Simulation summary

[HSE06] GaS (Pnnm): calculated least direct gap = 2.78 eV, density = 3.64 g/cm³, energy above competing phases = 64 meV/atom; vs lab value: GaS (P63/mmc): smallest direct gap 2.92 eV (modulated reflectance at room temperature), density 3.864 g/cm³